First-principles data

1. alpha-cristobalite SiO2 [#92]: MACE-MPA-0 (machine-learned potential) volume 15.5 Å³/atom [experimental value: volume 14.11 Å³/atom (10 K, diffraction)]
2. cubic PdSe2 [#205]: PET-OMAD-S (machine-learned potential) volume 19.4 Å³/atom [experimental value: PdSe2 (Pbca): volume 21.20 Å³/atom (diffraction)]
3. rhombohedral Ag3CuO2 [#166]: r2SCAN meta-GGA volume 16.6 Å³/atom
4. rhombohedral ordered Mg0.25Zn0.75Sn0.5Si0.5O3 [#146]: MACE-MPA-0+D3(BJ) (machine-learned potential) volume 10.3 Å³/atom
5. tetragonal In3P2As [#119]: SevenNet-l3i5 (machine-learned potential) volume 27.5 Å³/atom
6. rhombohedral ordered Cd0.5Zn0.5Se [#160]: Stillinger-Weber (force field) volume 25.1 Å³/atom
7. monoclinic RhRu [#12]: DFT (PBE) volume 13.9 Å³/atom
8. NiRuSi4 [P4/mmm]: r2SCAN meta-GGA volume 13.9 Å³/atom
9. CuAu-ordered In0.5Ga0.5Sb [#115]: PET-MAD-S 1.6+D3(BJ) (machine-learned potential) volume 31.4 Å³/atom
10. rock-salt AgCl [Fm-3m]: DFT (PBEsol) volume 20.2 Å³/atom [experimental value: volume 21.33 Å³/atom (diffraction)]
11. tetragonal GaBP2 [#115]: DFT (PBE) volume 15.9 Å³/atom
12. monoclinic SnTiHf2Y4O14 [#12]: MACE-MPA-0 (machine-learned potential) volume 12.9 Å³/atom
13. orthorhombic ordered Ta0.5Nb0.5VO5 [#38]: PET-OMat-S (machine-learned potential) volume 16.2 Å³/atom
14. rhombohedral TiHfAlCuO6 [#146]: DFT (PBE) volume 10.6 Å³/atom
15. monoclinic Cd2MgO3 [#8]: DFT (PBE) volume 15.3 Å³/atom
16. Zn2STe [P3m1]: r²SCAN+SOC volume 24.0 Å³/atom
17. monoclinic Cu2GeSe3 [#9]: MACE-MPA-0 (machine-learned potential) volume 22.2 Å³/atom [experimental value: volume 21.48 Å³/atom (293 K, diffraction)]
18. MgZn4SSe4 [R3m]: DFT (PBEsol) volume 22.4 Å³/atom
19. rhombohedral ordered Ga0.5Al0.5P [#160]: PET-OMAD-S (machine-learned potential) volume 20.3 Å³/atom
20. trigonal Si3H [#164]: rev-vdW-DF2 volume 18.2 Å³/atom
21. C11b NbSi2 [I4/mmm]: DFT (PBEsol) volume 14.5 Å³/atom [experimental value: NbSi2 (P6222): volume 14.60 Å³/atom (diffraction)]
22. trigonal Zr2HfN3 [#164]: PET-OMAD-S (machine-learned potential) volume 11.6 Å³/atom
23. tetragonal ordered PbZr0.5Ti0.5O3 [#107]: DFT (PBEsol) volume 13.3 Å³/atom
24. hexagonal TaN [#187]: DFT-LDA volume 10.4 Å³/atom [experimental value: volume 10.78 Å³/atom (diffraction)]
25. tetragonal Ga3Ta [#139]: DFT (PBE) volume 16.1 Å³/atom [experimental value: volume 16.05 Å³/atom (diffraction)]
26. hexagonal NiPdSi [#189]: PET-OMat-S (machine-learned potential) volume 12.7 Å³/atom
27. orthorhombic Bi2Na2SO3 [#44]: MACE-MPA-0 (machine-learned potential) volume 20.1 Å³/atom
28. TiMo3C2N2 [P-3m1]: DFT-LDA volume 9.8 Å³/atom
29. orthorhombic MgLiN: DFT (PBEsol) volume 10.4 Å³/atom
30. monoclinic LuY2LaO6 [#8]: DFT (PBE) volume 14.3 Å³/atom
31. trigonal CuIrRb4C4 [#164]: DFT (PBEsol) volume 25.4 Å³/atom
32. tetragonal ordered Ge0.5Si0.5O2 [#113]: SevenNet-0+D3(BJ) (machine-learned potential) volume 8.7 Å³/atom